Simulation summary

SevenNet-l3i5 (machine-learned potential) run on PdCo4Ag (F-43m) finished: bulk modulus K = 205 GPa
DFT-LDA run on Al2CrFe5 (#139) finished: bulk modulus K = 236 GPa
PET-OMat-S (machine-learned potential) run on Ti4CoZn3 (P4/mmm) finished: bulk modulus K = 120 GPa
MACE-MPA-0 (machine-learned potential) run on Ni2Te3 (#148) finished: bulk modulus K = 62 GPa
HSE06 hybrid DFT run on Te (#221) finished: bulk modulus K = 59 GPa [experiment: Te (trigonal, P3121): bulk modulus = 22 GPa]
AM05 run on HfTa3 (Fm-3m) finished: bulk modulus K = 182 GPa
r2SCAN meta-GGA run on Au3In2Pd2 (#12) finished: bulk modulus K = 134 GPa
DFT (PBEsol) run on AuNiSn8 (#21) finished: bulk modulus K = 67 GPa
PET-MAD-S 1.6 (machine-learned potential) run on Cs3PS2Se (#9) finished: bulk modulus K = 13 GPa
DFT (PBEsol) run on B2PSb (#156) finished: bulk modulus K = 129 GPa
DFT (PBEsol) run on FeIn5 (#140) finished: bulk modulus K = 60 GPa
DFT (PBEsol) run on KNaRbSb (#187) finished: bulk modulus K = 14 GPa
MACE-MPA-0 (machine-learned potential) run on HfN2VZr (#8) finished: bulk modulus K = 219 GPa
DFT (PBEsol) run on Ir2Si2U (#139) finished: bulk modulus K = 210 GPa
DFT (PBEsol) run on In2Rh (#62) (remark: doubtful: it relaxed to a cell whose proportions differ from the given one's by over 8%) finished: bulk modulus K = 97 GPa
r2SCAN meta-GGA run on HfAlS2 (R-3m), on the lattice of HfInS2 finished: bulk modulus K = 14 GPa
MACE-MPA-0 (machine-learned potential) run on CrHfPt6 (#123) finished: bulk modulus K = 234 GPa
PET-OMat-S (machine-learned potential) run on MgMn3SSe3 (#156) finished: bulk modulus K = 51 GPa
r2SCAN meta-GGA run on Al6Ti (#12) finished: bulk modulus K = 98 GPa
PET-OMAD-S (machine-learned potential) run on chalcopyrite CuAlS2 (I-42d) finished: bulk modulus K = 87 GPa [experiment: bulk modulus = 99 GPa (300 K, X-ray diffraction under pressure)]
DFT (PBEsol) run on AlMg2Pd (#194) finished: bulk modulus K = 81 GPa
PET-MAD-S 1.6 (machine-learned potential) run on MgSn2Sb2 (R-3m), on the lattice of MgSn2As2 finished: bulk modulus K = 90 GPa
PET-MAD-S 1.6 (machine-learned potential) run on Sn3Ge3Pb2 (R3m) finished: bulk modulus K = 45 GPa
HSE06 hybrid DFT run on GaMoRh6 (#123) finished: bulk modulus K = 277 GPa